hybrid DFT (HSE06) gives GaAl3O6 (space group No. 33) a computed least direct gap of 5.90 eV and a computed band gap with spin-orbit coupling of 5.90 eV. In experiments on GaAl3O6 (alloy, R-3c), the band gap is 7.88 eV (film, XPS energy-loss onset).
hybrid DFT (HSE06) predicts that Nb4O5 (space group P42/nmc) has a computed least direct gap of 0.90 eV.
HSEsol predicts that Cs20BiAs3S16F8 (space group No. 1) has a computed least direct gap of 2.48 eV, a computed band gap with spin-orbit coupling of 2.52 eV, a density of 3.65 g/cm³ and an energy above competing phases of 54 meV/atom.
hybrid DFT (HSE06) gives Be2AlSbTe2 (space group No. 47) a computed least direct gap of 0.90 eV and a computed band gap with spin-orbit coupling of 0.76 eV.
hybrid DFT (HSE06) gives Cs2Mg2(SO4)3 (space group No. 198) a computed least direct gap of 7.91 eV.
hybrid DFT (HSE06) predicts that Sc2Sn5O13 (space group P-1) has a computed least direct gap of 3.70 eV, a density of 6.14 g/cm³ and an energy above competing phases of 26 meV/atom.
hybrid DFT (HSE06) predicts that B2CS (space group No. 122) has a computed least direct gap of 2.22 eV.
hybrid DFT (HSE06) gives CuCdAl2Si3BN8 (space group Pc) a computed least direct gap of 3.88 eV and a density of 4.63 g/cm³.
hybrid DFT (HSE06) gives LaTiClF6 (space group P21/m) a computed least direct gap of 4.51 eV and a computed band gap with spin-orbit coupling of 4.49 eV.
r²SCAN+U gives Cr2W2O9 (space group No. 167) a computed least direct gap of 2.00 eV and a computed band gap with spin-orbit coupling of 1.66 eV.
hybrid DFT (HSE06) gives Cu2ZnGeSe2S2 (space group No. 31) a computed least direct gap of 1.45 eV. As measured, Cu2ZnGeSe2S2 (alloy, I-4) has a band gap of 1.69 eV (film, external quantum efficiency edge).
hybrid DFT (HSE06) predicts that LaBiGa2O6 (space group No. 36) has a computed least direct gap of 4.80 eV.
hybrid DFT (HSE06) gives ZnSbO3F (space group No. 29) a computed least direct gap of 2.28 eV and a computed band gap with spin-orbit coupling of 2.29 eV.
hybrid DFT (HSE06) gives RbKAl2Ta2O6F6 (space group No. 8) a computed least direct gap of 6.49 eV.
hybrid DFT (HSE06) predicts that Ca3PbSe4 (space group P2/c) has a computed least direct gap of 3.39 eV and a computed band gap with spin-orbit coupling of 2.79 eV.
hybrid DFT (HSE06) predicts that CsPt2Te3 (space group No. 164) has a computed least direct gap of 1.39 eV and a computed band gap with spin-orbit coupling of 1.14 eV.
hybrid DFT (HSE06) gives YNbN2 (space group P63/mmc) a computed least direct gap of 0.76 eV and a computed band gap with spin-orbit coupling of 0.35 eV.
hybrid DFT (HSE06) gives Lu4HfGe3O14 (space group No. 166) a computed least direct gap of 5.54 eV and a computed band gap with spin-orbit coupling of 5.20 eV.
HSE06+D3 predicts that Ca2Zn2As2Te (space group R-3m) has a computed least direct gap of 1.28 eV, a computed band gap with spin-orbit coupling of 1.10 eV, a density of 5.10 g/cm³ and an energy above competing phases of 18 meV/atom.
DFT (r2SCAN) predicts that NaAcMnWO6 (space group No. 7) has a computed least direct gap of 1.50 eV.
HSE06+D3 gives CaIn2Se4 (space group No. 70) a computed least direct gap of 2.55 eV, a computed band gap with spin-orbit coupling of 2.46 eV, a density of 5.28 g/cm³ and an energy above competing phases of 10 meV/atom.
r²SCAN+U gives GdNiO2 (space group No. 12) a computed least direct gap of 2.36 eV.
DFT (r2SCAN) gives Tl2Sr2TiNb2O10 (space group Fmm2) a computed least direct gap of 2.55 eV.
B3LYP predicts that Li5Ge2BO8 (space group P1) has a computed least direct gap of 6.39 eV, a computed band gap with spin-orbit coupling of 6.34 eV and a density of 3.40 g/cm³.
hybrid DFT (HSE06) gives CaSiAs2 (space group No. 122) a computed least direct gap of 2.08 eV and a computed band gap with spin-orbit coupling of 1.52 eV.
hybrid DFT (HSE06) gives cadmium telluride (space group No. 58) a computed least direct gap of 1.64 eV. When CdTe (zincblende, F-43m) is measured, the band gap is 1.56 eV (300 K).
hybrid DFT (HSE06) predicts that (CO2)2(SO3) (space group No. 4) has a computed least direct gap of 6.46 eV.
hybrid DFT (HSE06) gives CaBi2O5 (space group No. 61) a computed least direct gap of 1.68 eV.
hybrid DFT (HSE06) gives aluminum fluoride (space group No. 11) a computed least direct gap of 10.20 eV. When AlF3 (R-3c) is measured, the band gap is 11.0 eV (approximate value).
HSEsol gives Li2ZrI6 (space group No. 136) a computed least direct gap of 2.09 eV, a computed band gap with spin-orbit coupling of 2.01 eV, a density of 4.73 g/cm³ and an energy above competing phases of 51 meV/atom.
hybrid DFT (HSE06) gives strontium nitride chloride (space group No. 166) a computed least direct gap of 2.92 eV.
hybrid DFT (HSE06) gives MgBe3Se4 (space group No. 115) a computed least direct gap of 3.51 eV and a computed band gap with spin-orbit coupling of 3.37 eV.